First-principles data

Q: What does PET-OMat-S (machine-learned potential) give for InGaAlSb3 [P3m1] (+1.5% biaxial strain in the (0001) plane)?
A: The cell volume per atom is 33.0 A^3/atom.

Task: estimate the PET-OMat-S (machine-learned potential) result for NbRu [Cmmm, no. 65].
Answer: cell volume per atom 16.1 A^3/atom
As measured, NbRu (P4/mmm) has a volume of 15.21 Å³/atom (diffraction).

Task: estimate the GFN1-xTB (tight binding) result for ordered MoS0.5Se1.5 [P3m1, no. 156] (remark: doubtful: it relaxed to a cell whose proportions differ from the given one's by over 8%).
Answer: cell volume per atom 19.6 A^3/atom

Q: What does rSCAN give for ordered Sn0.25Si0.75 [P3m1, no. 156]?
A: The calculated minimum direct band gap is 0.331 eV.

Q: What does r2SCAN give for ordered Sc0.75In0.25N [C2/m, no. 12]?
A: The Debye temperature (elastic) is 735.4 K.

Task: estimate the Stillinger-Weber (force field) result for Cd4SeTe3 [Cm] (-1.2% biaxial strain in the (100) plane).
Answer: cell volume per atom 31.8 A^3/atom

Task: estimate the PBEsol result for MgCu2 [P6/mmm, no. 191].
Answer: calculated E_gap 0.00 eV
When MgCu2 (Fd-3m) is measured, the band gap is 0 eV (metallic, no gap).

Q: What does LDA give for rutile SnO2?
A: The cell volume per atom is 12.2 A^3/atom.
In the lab, it shows a volume of 11.97 Å³/atom (diffraction).

Q: What does vdW-DF give for CaTiB4C4 [P4/m, no. 83] (remark: doubtful: it includes the strain energy of another functional's geometry)?
A: The ΔEf is -0.31 eV/atom.

Q: What does GW (G0W0@PBEsol) give for ZrPtS4 [P2/m, no. 10] ((100)-plane biaxial strain: -3%, cell clamped out of plane)?
A: The calculated E_gap is 0.89 eV.

Q: What does PET-OMat-S (machine-learned potential) give for NbSiC2 [P3m1]?
A: The incompressibility is 186 GPa.

Q: What does PBE+U give for MgNi5O8 [F-43m, no. 216]?
A: The cell length a is 8.306 Å.